DFT results

crystal & symmetry & case & theory & remark & result & experiment \\
\hline
Se & P3$_1$21 & uniaxial strain ∥ [0001]: +1.5% & HSE06@PBE & doubtful: the k-points may have missed a band edge, or a crossing of bands & computed smallest direct gap 0.905 eV & unstrained Se (P3221): smallest direct gap = 1.95 eV (at an unstated temperature) \\
CaCuOS & Pmmm & - & DFT-PBEsol & doubtful & density of states within about 0.2 eV of the Fermi level 0.258 states/eV per atom & - \\
Fe$_2$Co$_3$Ni$_3$ & R$\bar{3}$m & - & SevenNet-0 (machine-learned potential) & - & bulk modulus 112 GPa & - \\
cubic SrTiO$_3$ & - & +2.4% biaxial (110) strain at constant perpendicular cell length & DFT-PBEsol & - & lowest optical phonon at the zone centre (negative if imaginary) -204.0 cm⁻¹ & - \\
FePdB$_2$ & Amm2 & -1.2% equibiaxial strain in (001) & DFT-PBE & - & magnetic moment 0.37 μB/atom & - \\
heazlewoodite-type Ni$_3$Se$_2$ & - & - & r²SCAN+rVV10 & - & volume 14.7 Å³/atom & volume = 15.22 Å³/atom (diffraction) \\
Ru & Fm$\bar{3}$m & - & DFT-r2SCAN & - & elastic constant C44 259.0 GPa; Poisson's ratio (Hill average) 0.255; longitudinal speed of sound in a polycrystal 6.920 km/s; transverse speed of sound in a polycrystal 3.969 km/s; elastic Debye temperature 550.5 K & Ru (P63/mmc): longitudinal speed of sound = 6530 m/s, Debye temperature = 555 K (compiled low-temperature limit); Ru (hcp, P63/mmc): Poisson's ratio = 0.25, transverse speed of sound = 3740 m/s \\
HfTaNb$_2$C$_4$ & P$\bar{6}$m2 & - & SevenNet-0 (machine-learned potential) & - & volume 13.7 Å³/atom & - \\
Pb$_2$HfZrO$_6$ & R3m & -1.2% equibiaxial strain in (11$\bar{2}$0) & DFT-PBE & - & lattice constant a 5.867 Å; lattice constant c 14.55 Å; density 8.868 g/cm³; mean distance to the nearest neighbour 2.120 Å; shortest distance from Zr to its first shell of neighbours 2.038 Å; longest distance from Zr to its first shell of neighbours 2.194 Å & - \\
NiAs-type MoN & - & -0.8% equibiaxial strain in (11$\bar{2}$0) & DFT-PBE & - & density of states within about 0.2 eV of the Fermi level 0.453 states/eV per atom; mean Fermi velocity 7.096 10⁵ m/s & - \\
ScInN$_2$ & Pm & uniaxial strain ∥ [100]: -1.5% & PET-OMat-S (machine-learned potential) & - & volume 12.2 Å³/atom & - \\
Fe$_4$TeSeO$_{12}$ & Cmmm & - & PET-OMat-S (machine-learned potential) & - & volume 10.8 Å³/atom & - \\